r²SCAN run on Ce4N2Se3 in Pnma finished: volume per atom = 24.3 Å^3/atom
r²SCAN run on NaGe3AsP2 in Pmc2_1, #26 finished: volume per atom = 23.3 Å^3/atom
r²SCAN run on Bi6MgO8(SO4)2 in C2, #5 finished: volume per atom = 14.6 Å^3/atom
r2SCAN+rVV10 run on C4H6N4O7 in P-1, #2 finished: volume per atom = 9.1 Å^3/atom [lab value: volume 9.57 Å³/atom (100 K, diffraction)]
r2SCAN+rVV10 run on Ca2YGaTe5 in Cmc21 finished: volume per atom = 31.0 Å^3/atom
r2SCAN+rVV10 run on La4Y3S8 in C2/m, #12 finished: volume per atom = 24.7 Å^3/atom
r²SCAN run on Sr5Ag2F12 in C2/m, #12 finished: volume per atom = 16.8 Å^3/atom
r²SCAN run on Fe7Al in Fm-3m finished: volume per atom = 12.2 Å^3/atom
r²SCAN run on CrMn4Co10Ge5 in R-3m finished: volume per atom = 11.5 Å^3/atom
r2SCAN+U+rVV10 run on C6H10BaNiO11 in Cc, #9 finished: volume per atom = 10.1 Å^3/atom [lab value: volume 10.39 Å³/atom (294 K, diffraction)]
r²SCAN run on VRh4Ir in Cmmm finished: volume per atom = 13.6 Å^3/atom
r²SCAN run on Rb3Sr2PaO6 in C2/m, #12 finished: volume per atom = 19.0 Å^3/atom
r2SCAN+U+rVV10 run on NaMnInCl6 in P4_2nm, #102 finished: volume per atom = 24.0 Å^3/atom
r2SCAN+rVV10 run on ZrSeS in P6_3mc, #186 finished: volume per atom = 24.5 Å^3/atom
r²SCAN run on Ce2Zn5Sn in Cmcm, #63 finished: volume per atom = 20.9 Å^3/atom [lab value: volume 21.32 Å³/atom (200 K, diffraction)]
r²SCAN run on Li2YNpO6 in R-3 finished: volume per atom = 12.5 Å^3/atom